[PBEsol] cubic strontium fluoride, biaxially strained by -0.75% in the (001) plane: mean atomic volume = 16 Å³/atom [measured: unstrained SrF2 (Fm-3m): volume 16.26 Å³/atom (diffraction)]
[PBEsol] WSnO5 in #38: crystallographic density Dx = 6.462 g/cm3, average nearest-neighbour interatomic distance = 1.902 Å, cell parameter a = 3.818 Å, unit cell dimension b = 3.806 Å, c-axis length = 13.53 Å, avg. NN distance at the Sn site (5 neighbors) = 2.019 Å